Computed values

crystal  symmetry  system  method  remark  result  experimental value
LaPd2Sb2  P4/nmm, no. 129  -  r²SCAN  -  N(E) within ~0.2 eV of EF 0.348 states/eV per atom  -
InGa3Al2As6  C2  (100) surface, 18.2 Å film  PBEsol  -  γ_surf 0.7 J/m2  -
BaFe2Se4(101) surface  I4/m, no. 87  4.3 Å film  r²SCAN  not the ground state; doubtful  average distance from each atom to its closest neighbor 2.349 Å; slab thickness between the outermost nuclei 2.949 Å; shortest nearest-neighbor distance 2.183 Å  -
Ta3Si5C8  P3m1, no. 156  Nb replacing Ta (NbTa) (site 1 of 3), 16.7% Nb  HSE06  -  N(E) within ~0.4 eV of EF 0.233 states/eV per atom  -
Mg2TaN3  C2/m, no. 12  -  r²SCAN  -  shortest nearest-neighbor distance 2.091 Å  -
Ba2CdBi2  Cmc21, no. 36  -  HSEsol  -  me* 0.06 m_0  -
Co2Pt3Cu(101) surface  P4/mmm, no. 123  10.4 Å film  PBEsol  -  γ_surf 2.3 J/m2  -
beta1-trinickel silicide  -  -  r²SCAN  -  V/N 10 Å³/atom  -
Pd5Ni  R32  (10-10) surface, 4.0 Å film  MEAM (force field)  -  γ_surf 1.6 J/m2  -
Mo2S2SeTe  Pm  sheet, 4 layers  r2SCAN+D3(BJ)  doubtful  EA 3.8 eV  -
Ca8Pt5Au  I-4, no. 82  Sr replacing Ca (SrCa) (3-fold site), 1 in 16  PBEsol  -  N(E) within ~0.4 eV of EF 0.385 states/eV per atom  -
Ta5Nb7  Cmmm, no. 65  neutral Ta vacancy defect (VTa) (site 1 of 3), 24-atom cell  LDA  -  N(E) within ~0.4 eV of EF 1.345 states/eV per atom  -
CuAgRhI6  R3, no. 146  -  PBEsol+DMFT  -  computed VBM–CBM gap 0.0 eV  -
Nb6WPt  I4/mmm, no. 139  neutral antisite Nb on the Pt sublattice (NbPt), 32-atom cell  HSE06  -  N(E) within ~0.4 eV of EF 0.653 states/eV per atom  -
Ta5Rh  Cmmm  neutral Rh-on-Ta antisite (next to 2 Rh and 12 Ta), 36-atom cell, Ta-rich  r²SCAN  -  ΔEf 0.9 eV  -
rhodium monoarsenide (RhAs)  -  film, in (100) orientation,, about 11 Å thick, with P for the outermost As  LDA  -  N(E) within ~0.2 eV of EF 0.587 states/eV per atom  -
tellurium (Te)  Pm-3m, no. 221  (001) surface, 16.2 Å film  HSE06  doubtful  work function Φ 4.8 eV  Te (P3121): work function 4.7 eV (contact potential)
Sc3Mn2IrSnGe2  Amm2, no. 38  -  N12  -  E_form -0.7 eV per atom  -
2H delafossite silver aluminate  -  W replacing Ag (WAg), 1 in 8  HSE06  doubtful: it includes the strain energy of another functional's geometry  ΔE_sub 3.3 eV  -
Na2LiTlCl6  R3, no. 146  neutral Na vacancy defect (VNa) (site 2 of 2), 40-atom cell  PBEsol  -  total spin moment ms of the cell 0.992 μB; largest local spin magnetic moment μ_spin 0.060 μB  -
GeSi3  P-4m2, no. 115  Co replacing Si (CoSi) (site 3 of 4), 1 in 24  B3PW91  -  computed HOMO-LUMO gap 0.000 eV; total spin moment ms of the cell 1 μB; largest local spin magnetic moment μ_spin 1.294 μB  -
Mg2Zn4SeS4Te  Cm, no. 8  -  OFR2  doubtful: it includes the strain energy of another functional's geometry  alloy formation enthalpy from the Cm parent compounds Mg2Zn4Se5Te and Mg2Zn4S5Te -7.887 meV atom⁻¹  -
WO3  Pm-3m  -  PET-OMAD-S (machine-learned potential)  -  V/N 14 Å³/atom  WO3 (P21/c): volume 13.24 Å³/atom (diffraction)
HfMnO4  P2/c, no. 13  -  PBEsol+U  not the ground state  largest local spin magnetic moment μ_spin 2.949 μB  -